Task: estimate the GLLB-SC result for cubic Rb$_2$SnCl$_6$ (rubidium hexachlorostannate(IV)) [Fm-3m, cubic] (under an applied pressure of 1 GPa) (remark: doubtful).
Answer: hole eff. mass (directional harmonic avg.) 1.515 m_e

Q: What does PET-OMAD-S (machine-learned potential) give for trigonal B1 In1 N2 [P3m1, trigonal]?
A: The mean atomic volume is 10.5 Å3/atom.

Q: What does vdW-DF-cx give for tetragonal Co3 Mg2 O5 [I-4m2, tetragonal]?
A: The DOS near E$_F$ (about ±0.2 eV) is 0.691 states/eV per atom, the spin polarization P close to the Fermi level is -36.31 % and the highest spin moment of any atom is 2.310 μB.

Q: What does HSE06@PBE give for PbSiO4 [C2221]?
A: The calculated energy gap is 2.85 eV.

Task: estimate the HSE06 result for BiSb [P2/m].
Answer: calculated energy gap 0.00 eV

Q: What does PBEsol give for Li4MgZnSiGeO8 [Pm] (at 6 GPa)?
A: The longest Ge bond length in the first coordination shell is 1.764 Å and the dilatation ΔV/V is -5.696 %.

Task: estimate the PBE result for tetragonal ordered Hg$_{0.5}$Zn$_{0.5}$Te [P-4m2, tetragonal] (-1.5% isotropic strain within the (110) plane).
Answer: total energy per atom referenced to zero strain 2.092 meV per atom and mean in-plane stress σ$_∥$ (positive = tensile) -0.687 GPa

Task: estimate the PET-OMat-S (machine-learned potential) result for tetragonal Cr4 N3 [I4/mmm, tetragonal].
Answer: lowest ω$_{opt}$(Γ) (< 0 if imaginary) -46.92 cm-1

Task: estimate the PBE result for cubic Al1 Co4 Mn24 [I-43m, cubic].
Answer: mean atomic volume 11.0 Å3/atom

Task: estimate the HSEsol result for rhombohedral In1 O3 Sc1 [R32, rhombohedral].
Answer: calculated minimum direct band gap 4.665 eV

Task: estimate the HSE06@PBE result for trigonal ordered Mo$_{0.75}$W$_{0.25}$S$_{1.25}$Se$_{0.75}$ [P3m1, trigonal].
Answer: calculated minimum direct band gap 2.014 eV

Task: estimate the r2SCAN result for orthorhombic GeSe$_2$ (germanium(IV) selenide) [Fdd2, orthorhombic] (+1.5% isotropic strain within the (001) plane).
Answer: calculated minimum direct band gap 1.911 eV
In experiments on unstrained GeSe2 (P21/c), the band gap is 2.74 eV (at an unstated temperature).

Task: estimate the PBEsol result for cubic ordered Zr$_{0.75}$Ti$_{0.25}$N [Pm-3m, cubic].
Answer: DOS near E$_F$ (about ±0.2 eV) 0.385 states/eV per atom

Task: estimate the r2SCAN result for trigonal ordered MgS$_{0.875}$Se$_{0.125}$ [P3m1, trigonal] (under uniaxial strain of -1% in the [0001] direction).
Answer: calculated minimum direct band gap 3.518 eV

Task: estimate the r2SCAN result for monoclinic Nb1 Si8 Ti2 Zr1 [Pm, monoclinic] (under uniaxial strain of +1% in the [100] direction).
Answer: unit-cell parameter a 7.209 Å, lattice parameter b 3.590 Å, unit cell dimension c 7.221 Å, D$_{calc}$ 4.630 g cm⁻³, mean nearest-neighbour (NN) spacing 2.517 Å and distance from niobium to the closest atom in its first coordination shell 2.656 Å

Q: What does PBEsol give for trigonal Co1 Fe2 Mn1 [P3m1, trigonal]?
A: The mean atomic volume is 9.9 Å3/atom.

Task: estimate the PBEsol result for tetragonal SrPbO$_3$ (strontium metaplumbate) [I4/mcm, tetragonal] (at the lattice parameters of BaPbO$_3$) (remark: doubtful: the gap is so narrow that the bands may be crossed or inverted).
Answer: calculated energy gap 0.12 eV
In experiments on unstrained SrPbO3 (Pnma), the band gap is 1.76 eV (optical).

Task: estimate the LDA result for hexagonal Al1 B1 N2 [P-6m2, hexagonal].
Answer: calculated minimum direct band gap 3.002 eV

Q: What does PBEsol give for monoclinic Ni1 Ru1 Si2 [P2$_1$, monoclinic] (-3% [001] uniaxial strain, lateral dimensions fixed) (remark: without LO-TO splitting)?
A: The ω$_{max}$(Γ) is 461 cm-1.

Q: What does LDA give for wurtzite zinc telluride [P6$_3$mc, hexagonal]?
A: The calculated minimum direct band gap is 1.327 eV.
In experiments on ZnTe (P63mc), the band gap is 2.3 eV (nanostructure, micro-photoluminescence of single nanowires at room temperature).

Task: estimate the PBEsol result for Ge3Si5 [Cmm2] (remark: without LO-TO splitting).
Answer: ω$_{max}$(Γ) 482 cm-1

Task: estimate the GFN1-xTB (tight binding) result for orthorhombic As1 In6 P5 [C222, orthorhombic].
Answer: bulk modulus 65 GPa

Task: estimate the LDA result for an ultrathin sheet of VS$_2$ (vanadium(IV) sulfide).
Answer: DOS near E$_F$ (about ±0.2 eV) 0.803 states/eV per atom and highest spin moment of any atom 0.000 μB

Q: What does PBEsol give for orthorhombic ordered Sn$_{0.5}$Ge$_{0.5}$ [Pmna, orthorhombic] (+0.5% isotropic strain within the (001) plane)?
A: The mean atomic volume is 28.6 Å3/atom.

Q: What does optB86b-vdW give for an ultrathin sheet of Fe1 Mn1 P2 Se6?
A: The magnetization M is 0.75 μB/atom.

Q: What does PBEsol give for tetragonal ordered SrZr$_{0.5}$Ti$_{0.5}$O$_3$ [I4/m, tetragonal]?
A: The D$_{calc}$ is 5.340 g cm⁻³, the mean nearest-neighbour (NN) spacing is 2.099 Å and the unit-cell parameter a is 5.619 Å.

Task: estimate the AM05 result for Ti2CN [Pmm2].
Answer: DOS near E$_F$ (about ±0.4 eV) 0.309 states/eV per atom

Task: estimate the CHGNet 0.3.0 (machine-learned potential) result for hexagonal trilithium phosphide [P6$_3$/mmc, hexagonal].
Answer: lowest ω$_{opt}$(Γ) (< 0 if imaginary) 103.4 cm-1

Task: estimate the PET-OMat-S (machine-learned potential) result for hexagonal S5 Se1 Ti6 [P-6m2, hexagonal] (-0.75% isotropic strain within the (0001) plane).
Answer: mean atomic volume 15.0 Å3/atom

Q: What does PBE+D3 give for trigonal Hg2 Mg1 N2 [P-3m1, trigonal]?
A: The DOS near E$_F$ (about ±0.2 eV) is 0.476 states/eV per atom.

Task: estimate the rigid-ion Morse (force field) result for trigonal Co1 O2 Zn1 [P3m1, trigonal] (remark: not the ground state).
Answer: mean atomic volume 11.8 Å3/atom

Q: What does PET-OMat-S (machine-learned potential) give for tetragonal Ge6 Si5 Ta1 [P-4m2, tetragonal]?
A: The mean atomic volume is 22.6 Å3/atom.